Simulation summary

Hf2TiSnS8 (space group Pm) by GGA-PBE -> theoretical Eg 0.18 eV
Ga4AsP3 (space group P-43m) by GW (G₀W₀@PBEsol) -> theoretical Eg 1.64 eV; vs experimental value: GaP0.75As0.25 (alloy, F-43m): band gap 2.12 eV (300 K, indirect, single-crystal epitaxial film, optical measurement)
LaYTaNbO8 (space group C2) by HSE06@PBE -> theoretical Eg 5.63 eV
ZrOSe (space group P4/nmm) by HSE06@PBE -> theoretical Eg 1.59 eV
WS3 (space group P4/ncc) by HSE06@PBE -> theoretical Eg 1.39 eV
SrCu2Sb2 (space group P4/nmm), (100)-oriented surface, film thickness 4.5 Å by r2SCAN+D4 -> theoretical Eg 0.00 eV; vs experimental value: bulk SrCu2Sb2 (P4/nmm): band gap 0 eV (a metal, no gap)
stishovite (silica) (space group P42/mnm), (110)-oriented surface, film thickness 11.9 Å by HSE06@PBE -> theoretical Eg 5.98 eV; vs experimental value: bulk SiO2 (P42/mnm): optical gap 8.75 eV (single crystal, 290 K, optical absorption threshold)
LiBeAs (space group P4/nmm), (100)-oriented surface, film thickness 7.5 Å by HSE06 hybrid DFT -> theoretical Eg 1.94 eV
beta-cesium chromium trichloride, (010)-oriented surface, film thickness 7.1 Å by GGA-PBEsol (remark: not the ground state) -> theoretical Eg 0.28 eV
LiBSe2 (space group P3m1), (11-20)-oriented surface, film thickness 7.0 Å by PBE+D3(BJ) -> theoretical Eg 1.32 eV
Zn3CdCl6Br2 (space group P3m1) by PBE+D3(BJ) -> theoretical Eg 3.11 eV
SnPtSe4 (space group C2/m) by PBE+rVV10L -> theoretical Eg 0.00 eV
KSr2AsI2 (space group P-6m2), (11-20)-oriented surface, film thickness 9.0 Å by HSE06@PBE -> theoretical Eg 1.37 eV
rock-salt LiCl (space group Fm-3m), (110) surface, 3.6 Å film by r2SCAN meta-GGA -> theoretical Eg 5.97 eV; vs experimental value: bulk LiCl (NaCl structure, Fm-3m): band gap 9.4 eV
2H-tungsten disulfide (space group P63/mmc), two-dimensional crystal, number of layers: 3 by HSE06@PBE -> theoretical Eg 1.73 eV; vs experimental value: WS2 (2H monolayer, P63/mmc): optical gap 1.95 eV (monolayer, film, 280 K, photoluminescence)
TaMo4 (space group Fmmm), (010)-oriented surface, film thickness 9.1 Å by GGA-PBE -> theoretical Eg 0.00 eV